rutile MgF2 in P42/mnm, (001) surface, 13.7 Å film by HSE06+D3(BJ) => electron affinity (EA) 1.48 eV
InGaSe2 in P3m1, sheet, 3 layers by PBEsol+D3 (remark: doubtful) => electron affinity (EA) 4.45 eV
monoclinic WMoS4 in Pm, freestanding sheet, 2 layers by PBE+D3(BJ) (remark: doubtful) => electron affinity (EA) 4.16 eV
Ta2O5 in Cmmm, (010) surface, 6.5 Å film by GGA-PBE => electron affinity (EA) 3.67 eV; vs experiment: Ta2O5 (phase not stated): electron affinity = 3.2 eV
CuPt-type InGaP2, (11-20) facet, 8.1 Å film by HSE06@PBE => electron affinity (EA) 3.66 eV
delafossite CuRhO2, (11-20) facet, 9.2 Å film by PBE+rVV10L => electron affinity (EA) 4.56 eV
CdTe, (110) facet, 11.5 Å film by revPBE+D3 => electron affinity (EA) 3.65 eV; vs experiment: CdTe (zinc blende, F-43m): electron affinity = 4.28 eV (300 K)
KLaTi2O6 in I-42m, (100) surface, 5.5 Å film by DFT-LDA => electron affinity (EA) 2.31 eV
α-GeSe, freestanding sheet, 3 layers by r2SCAN+rVV10 => electron affinity (EA) 3.62 eV; vs experiment: GeSe (Pnma): electron affinity = 4.27 eV (ionisation energy less the band gap)
3R-WS2, freestanding sheet, 3 layers by HSE06 hybrid DFT (remark: doubtful) => electron affinity (EA) 3.70 eV
Rb3Bi, (0001)-oriented slab, about 12 Å thick, with Cs for the outermost Rb by GGA-PBE => electron affinity (EA) 1.84 eV
rhombohedral GeBiSbTe4 in R3m, freestanding sheet, 2 layers by TPSS (remark: doubtful) => electron affinity (EA) 4.11 eV